First-principles data

K3NaNb4O12 (Im-3m, No. 229), -3.6% biaxial strain in the (111) plane by r2SCAN → cell length a 7.865 Å, crystal density 4.820 g cm⁻³, average nearest-neighbour interatomic distance 2.115 Å, minimum distance from Nb to its nearest neighbors 1.966 Å, distance from niobium to the furthest atom in its first coordination sphere 1.967 Å, out-of-plane strain normal to (111) 3.157 %
AgBaCrTe3 (P21/m, No. 11), spins ferromagnetic by r2SCAN → cell length a 8.393 Å, lattice parameter b 4.357 Å, c lattice constant 10.12 Å, crystal density 6.375 g cm⁻³, average nearest-neighbour interatomic distance 2.909 Å, cell angle beta (conventional cell) 106.9 °
CdHgS2 (R3m, No. 160) by HSE06 → cell length a 4.178 Å, c lattice constant 20.42 Å, crystal density 6.086 g cm⁻³, average nearest-neighbour interatomic distance 2.554 Å, minimum distance from S to its nearest neighbors 2.549 Å, distance from sulfur to the furthest atom in its first coordination sphere 2.563 Å
Co6Cu2IrRu6 (Cm, No. 8), +1.6% uniaxial strain along [001] by r2SCAN (remark: not the ground state) → cell length a 4.547 Å, lattice parameter b 7.848 Å, c lattice constant 10.85 Å, crystal density 11.10 g cm⁻³, average nearest-neighbour interatomic distance 2.583 Å, minimum distance from Co to its nearest neighbors 2.558 Å
Fe6GaTl (P4/mmm), +1.5% biaxial strain in the (001) plane by PBEsol → cell length a 3.799 Å, c lattice constant 7.051 Å, crystal density 9.941 g cm⁻³, average nearest-neighbour interatomic distance 2.550 Å, minimum distance from Tl to its nearest neighbors 2.678 Å, distance from thallium to the furthest atom in its first coordination sphere 2.686 Å
C14H4S12 (P-1, No. 2) by r2SCAN+D3(BJ) → cell length a 6.161 Å, lattice parameter b 6.380 Å, c lattice constant 12.20 Å, crystal density 2.035 g cm⁻³, average nearest-neighbour interatomic distance 1.437 Å, minimum distance from H to its nearest neighbors 1.083 Å
Ca2Sb2Zn (C2/m, No. 12) by r2SCAN → cell length a 12.28 Å, lattice parameter b 4.379 Å, c lattice constant 11.81 Å, crystal density 4.715 g cm⁻³, average nearest-neighbour interatomic distance 2.871 Å, cell angle beta (conventional cell) 120.4 °
ZrTi2MoZn2 (Cmmm), -3% uniaxial strain along [001] by r2SCAN → cell length a 4.561 Å, lattice parameter b 13.56 Å, c lattice constant 3.198 Å, crystal density 6.945 g cm⁻³, average nearest-neighbour interatomic distance 2.722 Å, minimum distance from Zr to its nearest neighbors 2.785 Å
Au4CaPt2 (I4/mmm, No. 139), -2.4% uniaxial strain along [110] by r2SCAN → cell length a 6.835 Å, c lattice constant 5.515 Å, crystal density 15.71 g cm⁻³, average nearest-neighbour interatomic distance 2.778 Å, minimum distance from Pt to its nearest neighbors 2.757 Å, distance from platinum to the furthest atom in its first coordination sphere 2.853 Å
Cd3HgS4 (Amm2, No. 38), +1.5% biaxial strain in the (010) plane by HSE06 → cell length a 4.259 Å, lattice parameter b 9.934 Å, c lattice constant 10.33 Å, crystal density 5.063 g cm⁻³, average nearest-neighbour interatomic distance 2.535 Å, minimum distance from Hg to its nearest neighbors 2.540 Å
CuCo5 (Cmmm), +2.25% biaxial strain in the (100) plane by r2SCAN → cell length a 3.512 Å, lattice parameter b 10.28 Å, c lattice constant 3.698 Å, crystal density 8.907 g cm⁻³, average nearest-neighbour interatomic distance 2.438 Å, minimum distance from Co to its nearest neighbors 2.400 Å
Cu2GePY (I4mm, No. 107) by PBEsol → cell length a 3.921 Å, c lattice constant 10.11 Å, crystal density 6.828 g cm⁻³, average nearest-neighbour interatomic distance 2.484 Å
C3CrTaW2 (R3m, No. 160), at 6 GPa by r2SCAN → cell length a 3.025 Å, c lattice constant 28.51 Å, crystal density 14.04 g cm⁻³, average nearest-neighbour interatomic distance 2.080 Å, minimum distance from C to its nearest neighbors 1.919 Å, distance from carbon to the furthest atom in its first coordination sphere 2.262 Å
Pt3Se4Te2 (Cm, No. 8), at 4.5 GPa by rev-vdW-DF2 → cell length a 11.72 Å, lattice parameter b 3.859 Å, c lattice constant 8.218 Å, crystal density 10.34 g cm⁻³, average nearest-neighbour interatomic distance 2.567 Å
C2H6Zn (P21/c, No. 14), at 1 GPa by HSE06+D3 → cell length a 3.825 Å, lattice parameter b 6.718 Å, c lattice constant 7.250 Å, crystal density 1.949 g cm⁻³, average nearest-neighbour interatomic distance 1.186 Å, minimum distance from C to its nearest neighbors 1.091 Å; vs measured: C2H6Zn (P21/c): a = 7.457 Å (single crystal, 150 K, single-crystal X-ray diffraction, on the paper's own axes)
GeSi13 (Cm, No. 8), -1.6% uniaxial strain along [010] by r2SCAN → cell length a 16.89 Å, lattice parameter b 3.797 Å, c lattice constant 9.467 Å, crystal density 2.585 g cm⁻³, average nearest-neighbour interatomic distance 2.346 Å, minimum distance from Ge to its nearest neighbors 2.372 Å
Ba2SrI6 (P-62m) by HSE06 → cell length a 9.164 Å, c lattice constant 5.045 Å, crystal density 5.086 g cm⁻³, average nearest-neighbour interatomic distance 3.535 Å, minimum distance from Ba to its nearest neighbors 3.497 Å, distance from barium to the furthest atom in its first coordination sphere 3.754 Å
Ru5NiSi6 (C2/m) by r2SCAN → cell length a 12.24 Å, lattice parameter b 4.116 Å, c lattice constant 7.082 Å, crystal density 8.283 g cm⁻³, average nearest-neighbour interatomic distance 2.480 Å, cell angle beta (conventional cell) 124.6 °
PtS4Sn (P-3m1, No. 164) by HSE06+D3 → cell length a 3.584 Å, c lattice constant 22.50 Å, crystal density 5.866 g cm⁻³, average nearest-neighbour interatomic distance 2.461 Å
hexagonal B2Nb by r2SCAN → cell length a 3.101 Å, c lattice constant 3.325 Å, crystal density 6.866 g cm⁻³, average nearest-neighbour interatomic distance 2.008 Å; vs measured: a = 3.1, c = 3.31 Å (C32), density = 6.97 g/cm³ (hexagonal)
LaPS (Pnma, No. 62), -1.5% uniaxial strain along [100] by HSE06 → cell length a 5.613 Å, lattice parameter b 5.595 Å, c lattice constant 17.36 Å, crystal density 4.920 g cm⁻³, average nearest-neighbour interatomic distance 2.651 Å, minimum distance from S to its nearest neighbors 2.847 Å
FeHf2Si2 (C2/m, No. 12) by PBEsol → cell length a 9.672 Å, lattice parameter b 3.859 Å, c lattice constant 9.291 Å, crystal density 10.22 g cm⁻³, average nearest-neighbour interatomic distance 2.426 Å, cell angle beta (conventional cell) 118.5 °
C17H10FN3O2 (P-1, No. 2), at 3 GPa by rVV10 → cell length a 5.388 Å, lattice parameter b 6.877 Å, c lattice constant 15.36 Å, crystal density 1.818 g cm⁻³, average nearest-neighbour interatomic distance 1.188 Å, minimum distance from F to its nearest neighbors 1.378 Å; vs measured: C17H10FN3O2 (P-1): a = 5.803, b = 7.565, c = 15.752 Å (single crystal, 293 K, single-crystal X-ray diffraction, on the paper's own axes)
CdRb2SnTe4 (I-42m, No. 121) by PBEsol → cell length a 8.756 Å, c lattice constant 7.343 Å, crystal density 5.382 g cm⁻³, average nearest-neighbour interatomic distance 3.016 Å
SnGeSe2 (R-3m) by r2SCAN → cell length a 4.107 Å, c lattice constant 40.49 Å, crystal density 5.884 g cm⁻³, average nearest-neighbour interatomic distance 2.894 Å
TiTaNbN3 (P3m1), at 9 GPa by r2SCAN → cell length a 3.026 Å, c lattice constant 7.611 Å, crystal density 10.01 g cm⁻³, average nearest-neighbour interatomic distance 2.138 Å, minimum distance from N to its nearest neighbors 2.096 Å, distance from nitrogen to the furthest atom in its first coordination sphere 2.220 Å
B3CHf2 (Imm2, No. 44), -2% uniaxial strain along [010] by r2SCAN → cell length a 3.062 Å, lattice parameter b 7.020 Å, c lattice constant 5.286 Å, crystal density 11.73 g cm⁻³, average nearest-neighbour interatomic distance 1.982 Å, minimum distance from B to its nearest neighbors 1.698 Å
Hf2NOZr6 (Fm-3m, No. 225) by r2SCAN → cell length a 9.083 Å, crystal density 8.281 g cm⁻³, average nearest-neighbour interatomic distance 2.451 Å, minimum distance from N to its nearest neighbors 2.257 Å, distance from nitrogen to the furthest atom in its first coordination sphere 2.257 Å
C30H12O4 (P-1, No. 2) by rVV10 → cell length a 8.928 Å, lattice parameter b 9.379 Å, c lattice constant 11.89 Å, crystal density 1.658 g cm⁻³, average nearest-neighbour interatomic distance 1.222 Å; vs measured: a = 8.91, b = 9.404, c = 11.968 Å (single crystal, 100 K, synchrotron single-crystal X-ray diffraction, on the paper's own axes)
F6GaW (F-43m, No. 216) by r2SCAN (remark: doubtful) → cell length a 8.342 Å
AgTi2 (I4/mmm, No. 139), -2.25% uniaxial strain along [001] by r2SCAN → cell length a 2.970 Å, c lattice constant 11.58 Å, crystal density 6.620 g cm⁻³, average nearest-neighbour interatomic distance 2.819 Å, minimum distance from Ti to its nearest neighbors 2.786 Å, distance from titanium to the furthest atom in its first coordination sphere 2.970 Å; vs measured: unstrained AgTi2 (MoSi2 type (C11b), I4/mmm): a = 2.95 Å
AgO5Te2 (C2/c, No. 15) by r2SCAN+D3(BJ) → cell length a 12.55 Å, lattice parameter b 5.331 Å, c lattice constant 7.823 Å, crystal density 6.174 g cm⁻³, average nearest-neighbour interatomic distance 1.921 Å, cell angle beta (conventional cell) 114.4 °